First-principles data

Q: What does HSE06 give for MnFe3 (space group Pm-3m)?
A: The magnetization M is 3.3 μ_B/atom.

Task: estimate the r2SCAN result for SrSc2O4 (space group Ama2) (remark: without LO-TO splitting).
Answer: top zone-centre optical mode 736 cm-1

As measured, BN (hexagonal layered, P63/mmc) has a smallest direct gap of 6.36 eV (film, 300 K, photocurrent excitation spectroscopy).
Q: What does non-SCC DFTB+LJ (tight binding) give for BN (boron nitride) (space group Fmm2) (+3% shear strain between [100] and [010])?
A: The calculated minimum direct band gap is 3.846 eV.

Task: estimate the r2SCAN+rVV10 result for TaNbCN (space group Imm2).
Answer: DOS near E_F (about ±0.2 eV) 0.579 states/eV per atom and Fermi-surface average of v_F 3.151 10⁵ m/s